DFT results

LaSbTe [P4/nmm, #129]
functional: PET-MAD-S 1.6 (machine-learned potential)
average volume per atom: 32 Å³ per atom

Hf4Ni4SiGe3 [P-43m]
functional: DFT-PBE
average volume per atom: 17 Å³ per atom

Ir3Pt [Pm-3m]
functional: PET-OMat-S (machine-learned potential)
average volume per atom: 15 Å³ per atom

HfTa2O6 [P-3m1]
functional: DFT-PBE
average volume per atom: 11 Å³ per atom

zinc-blende GaAs [F-43m]
functional: PET-OMat-S (machine-learned potential)
average volume per atom: 24 Å³ per atom
expt.: volume 22.59 Å³/atom (diffraction)

ThSc3 [Pm-3m, #221]
functional: DFT-PBEsol
average volume per atom: 25 Å³ per atom

Sc2TiN3 [Immm, #71]
functional: PET-OMAD-S (machine-learned potential)
average volume per atom: 10 Å³ per atom

Cd3ZnSe2Te2 [P3m1]
functional: DFT-PBE
average volume per atom: 31 Å³ per atom

MgGeBr6 [R3, #146]
functional: PBE+D3(BJ)
average volume per atom: 28 Å³ per atom

hexagonal gallium(II) sulfide
functional: DFT (LDA)
average volume per atom: 21 Å³ per atom
expt.: volume 21.57 Å³/atom (diffraction)

MgCd3O4 [Pm-3m, #221]
functional: revTPSS
average volume per atom: 13 Å³ per atom

iron phosphorus trisulfide [C2/m, #12]
functional: rev-vdW-DF2
average volume per atom: 19 Å³ per atom
expt.: volume 19.57 Å³/atom (diffraction)

TiGeSi [Fdd2, #43]
functional: DFT-PBEsol
average volume per atom: 15 Å³ per atom

TiCo6Ge6 [P6/mmm, #191]
functional: DFT-PBE
average volume per atom: 13 Å³ per atom

In8AlGaAs10 [Pm, #6]
functional: PET-MAD-S 1.6 (machine-learned potential)
average volume per atom: 27 Å³ per atom

CuHf2 [C2/m, #12]
functional: SevenNet-l3i5 (machine-learned potential)
remark: doubtful: it relaxed to a cell whose proportions differ from the given one's by over 8%
average volume per atom: 19 Å³ per atom
expt.: CuHf2 (I4/mmm): volume 18.64 Å³/atom (diffraction)

PtBi2 [I4/mmm]
functional: MACE-MPA-0 (machine-learned potential)
average volume per atom: 26 Å³ per atom
expt.: PtBi2 (Pa-3): volume 25.08 Å³/atom (diffraction)

Hg3SnS4 [Cmmm]
functional: DFT-PBE
average volume per atom: 23 Å³ per atom

Zr2CN [R-3m, #166]
functional: PET-MAD-S 1.6 (machine-learned potential)
average volume per atom: 13 Å³ per atom

δ-tungsten mononitride
functional: PET-MAD-S 1.6 (machine-learned potential)
average volume per atom: 10 Å³ per atom
expt.: volume 10.23 Å³/atom (diffraction)

InAlN2 [P3m1, #156]
functional: PBE+D3
average volume per atom: 13 Å³ per atom

CoSbS [P213]
functional: DFT-PBEsol
average volume per atom: 16 Å³ per atom
expt.: CoSbS (Pmn21): volume 17.15 Å³/atom (diffraction)

Ga3Al2P5 [R3m]
functional: PET-MAD-S 1.6 (machine-learned potential)
average volume per atom: 20 Å³ per atom

barium sulfite [Pnma, #62]
functional: SevenNet-l3i5 (machine-learned potential)
average volume per atom: 17 Å³ per atom